{"compound": "tetragonal BaTiO3", "space_group": "#99", "system": "P = 4 GPa", "method": "GGA-PBEsol", "lattice constant a [Å]": 3.943, "lattice constant c [Å]": 3.987, "density [g/cm³]": 6.247, "mean distance to the nearest neighbour [Å]": 2.089, "shortest distance from Ti to its first shell of neighbours [Å]": 1.864, "longest distance from Ti to its first shell of neighbours [Å]": 2.124, "experiment": "BaTiO3 (P4mm) at ambient pressure: a = 3.999, c = 4.04 Å (powder XRD); BaTiO3 (tetragonal, P4mm) at ambient pressure: density = 6.02 g/cm³ (calculated from crystal structure)"}
{"compound": "monoclinic ordered Al0.625In0.125Ga0.25Sb0.25As0.75", "space_group": "#6", "method": "GGA-PBE", "hole mass (harmonic mean over directions) [m_e]": 0.292}
{"compound": "AgInSn2", "space_group": "P-6m2", "system": "-3% uniaxial strain along [11-20]", "method": "GGA-PBEsol", "remark": "doubtful", "density of states within about 0.2 eV of the Fermi level [states/eV per atom]": 0.444, "energy relative to the unstrained cell [meV/atom]": 1.111}
{"compound": "rhombohedral ScInGa2O6", "space_group": "#146", "system": "-1.5% (0001) biaxial strain", "method": "DFT-LDA", "lattice constant a [Å]": 5.097, "lattice constant c [Å]": 13.83, "density [g/cm³]": 6.325, "mean distance to the nearest neighbour [Å]": 1.942, "shortest distance from O to its first shell of neighbours [Å]": 1.914, "longest distance from O to its first shell of neighbours [Å]": 2.223}
{"compound": "AgHF2", "space_group": "R-3m", "method": "r2SCAN+D4", "volume [Å³ per atom]": 13.7}
{"compound": "tetragonal InCuH2O2", "space_group": "#115", "system": "P = 2 GPa", "method": "r2SCAN+rVV10", "remark": "doubtful", "density of states within about 0.2 eV of the Fermi level [states/eV per atom]": 0.080}
{"compound": "tetragonal TaIrAl2", "space_group": "#119", "method": "SCAN", "remark": "doubtful: it includes the strain energy of another functional's geometry", "energy of formation [eV per atom]": -0.56}
{"compound": "CdZnO2", "space_group": "R3m", "method": "HSE", "theoretical band gap [eV]": 1.23}
{"compound": "monoclinic Cs2SiSe3", "space_group": "#12", "method": "HSE", "theoretical band gap [eV]": 3.13}
{"compound": "rhombohedral InAlPCl", "space_group": "#160", "system": "at the lattice parameters of AuAlPCl", "method": "PBE+D3(BJ)", "mean distance to the nearest neighbour [Å]": 2.528, "mean distance from the In site to its 3 nearest neighbours [Å]": 2.797}
{"compound": "NbCd", "space_group": "Pmma", "system": "+1% biaxial strain in the (001) plane", "method": "GGA-PBE", "density of states within about 0.2 eV of the Fermi level [states/eV per atom]": 0.813, "mean Fermi velocity [10⁵ m/s]": 3.651}
{"compound": "trigonal GaAl2Sb3", "space_group": "#156", "system": "(10-10)-plane biaxial strain: +2.4%, cell clamped out of plane", "method": "PET-OMAD-S+D3(BJ) (machine-learned potential)", "energy relative to the unstrained cell [meV/atom]": 12.53, "mean in-plane stress, positive in tension [GPa]": 2.813}
{"compound": "Bi", "space_group": "Fm-3m", "method": "PBEsol+SOC", "volume [Å³ per atom]": 30.9, "experiment": "Bi (R-3m): volume = 35.07 Å³/atom (78 K, diffraction)"}
{"compound": "orthorhombic ordered In0.5Ga0.5Se0.5Te0.5", "space_group": "#69", "method": "PET-OMat-S (machine-learned potential)", "energy of formation [eV per atom]": -0.40}
{"compound": "trigonal MoSiC2", "space_group": "#156", "system": "+1.5% (0001) biaxial strain", "method": "r²SCAN", "strain normal to the (0001) plane [%]": -0.927}
{"compound": "monoclinic ZrPtS4", "space_group": "#13", "system": "P = 2 GPa", "method": "r2SCAN+D3(BJ)-ATM", "theoretical smallest direct gap [eV]": 0.823}
{"compound": "rhombohedral ordered Mg0.5Hg0.5Se", "space_group": "#166", "method": "vdW-DF-cx", "volume [Å³ per atom]": 22.4}
{"compound": "hexagonal GdCdBi2", "space_group": "#191", "method": "PBE+U", "largest spin moment on one atom [μB]": 6.960}
{"compound": "cubic SrSnO3", "space_group": "#221", "system": "P = 10 GPa", "method": "GGA-PBEsol", "theoretical band gap [eV]": 2.06, "experiment": "SrSnO3 (perovskite, Pnma) at ambient pressure: optical gap = 4.06 eV"}
{"compound": "alpha-Si3N4", "system": "+1.6% (0001) biaxial strain", "method": "GFN1-xTB (tight binding)", "theoretical smallest direct gap [eV]": 4.546, "experiment": "unstrained Si3N4 (P31c): optical gap = 5.6 eV (powder, diffuse reflectance edge)"}
{"compound": "monoclinic ordered Ga0.5Al0.5N", "space_group": "#8", "system": "+1% uniaxial deformation along [010]", "method": "GGA-PBEsol", "mean electron mass [electron masses]": 0.25}
{"compound": "cubic Laves phase Au2Na", "system": "uniaxially strained by +1.5% along [110], zero transverse strain", "method": "GGA-PBE", "mean distance to the nearest neighbour [Å]": 2.970, "shortest distance from Na to its first shell of neighbours [Å]": 3.288, "longest distance from Na to its first shell of neighbours [Å]": 3.468}
{"compound": "orthorhombic Ti3Sn", "space_group": "#63", "system": "-1% uniaxial deformation along [010]", "method": "LAK", "density of states within about 0.2 eV of the Fermi level [states/eV per atom]": 0.839}
{"compound": "monoclinic Cd3Ga2SnO8", "space_group": "#8", "system": "(001)-plane biaxial strain: +2.4%, cell clamped out of plane", "method": "SevenNet-0 (machine-learned potential)", "energy relative to the unstrained cell [meV/atom]": 13.79, "mean in-plane stress, positive in tension [GPa]": 6.498}
{"compound": "hexagonal TiMoCo6", "space_group": "#187", "system": "-2.4% (0001) biaxial strain", "method": "GGA-PBEsol", "density of states within about 0.2 eV of the Fermi level [states/eV per atom]": 0.891, "energy relative to the unstrained cell [meV/atom]": 23.83, "mean in-plane stress, positive in tension [GPa]": -15.39}
{"compound": "tetragonal PbSnSSe", "space_group": "#123", "method": "PET-OMat-S (machine-learned potential)", "energy of formation [eV per atom]": -0.47}
{"compound": "monoclinic FeTaO2Te2", "space_group": "#10", "method": "GGA-PBEsol", "density of states within about 0.4 eV of the Fermi level [states/eV per atom]": 0.627, "largest spin moment on one atom [μB]": 2.767}
{"compound": "O3-NaCoO2", "space_group": "#166", "method": "GGA-PBEsol", "hole mass (harmonic mean over directions) [m_e]": 4.261}
{"compound": "InSbSeTe2", "system": "freestanding sheet, in-plane strain: +6%, biaxial", "method": "PET-MAD-S 1.6+D3(BJ) (machine-learned potential)", "energy relative to the unstrained cell [meV/atom]": 54.75, "mean in-plane stress, positive in tension [N/m]": 4.238}
{"compound": "tetragonal K2MgF2Cl2", "space_group": "#139", "method": "vdW-DF2", "theoretical band gap [eV]": 4.33}
{"compound": "orthorhombic ordered AlP0.25As0.75", "space_group": "#25", "system": "-1.6% (001) biaxial strain", "method": "r²SCAN", "theoretical band gap [eV]": 1.51}
{"compound": "YAlO3", "space_group": "Imma", "system": "-2.25% uniaxial strain along [100], other dimensions held", "method": "r²SCAN", "mean distance to the nearest neighbour [Å]": 1.942, "shortest distance from Al to its first shell of neighbours [Å]": 1.859, "longest distance from Al to its first shell of neighbours [Å]": 1.907}